Computed values

Q: What does DFT-PBEsol give for YLaRbKS4 in P2/m, No. 10?
A: The volume is 27.5 Å^3/atom.

Q: What does rMS-RPBEl give for Zn4MoTi in F-43m, No. 216?
A: The volume is 14.1 Å^3/atom.

Task: estimate the vdW-DF3-opt2 result for BaSrZn3O5 in Amm2.
Answer: volume 14.8 Å^3/atom

Q: What does hybrid DFT (HSE06) give for tetragonal MoGe2 (+0.8% uniaxial deformation along [001])?
A: The volume is 14.9 Å^3/atom.
When unstrained MoGe2 (Pnma) is measured, the volume is 15.65 Å³/atom (diffraction).